First-principles data

* GaP: DFT (PBE) εs 12.9; vs expt.: static permittivity 11.1 (cubic)
* tetragonal CsGaF4 (space group I-4m2): DFT (PBE) εs 6.5
* orthorhombic K2S3 (space group Cmc21): DFT (PBEsol) εs 7.7
* rhombohedral ZnCdSSe (space group R3m): DFT (PBEsol) (remark: doubtful) εs 10.2
* wurtzite ZnS, +3% uniaxial strain along [1-100]: DFT (PBE) εs 9.4; vs expt.: unstrained ZnS (F-43m): static permittivity 8.9 (300 K, oscillator fit to infrared reflectivity)
* monoclinic ScCu2InO4 (space group P2/m): DFT (PBE) εs 12.0
* beta-Ga2O3 (space group C2/m): DFT (PBEsol) εs 11.8; vs expt.: static permittivity 10 (approximate)
* Mg2PI (space group R3m): PBE+D3(BJ) (remark: doubtful) εs 9.5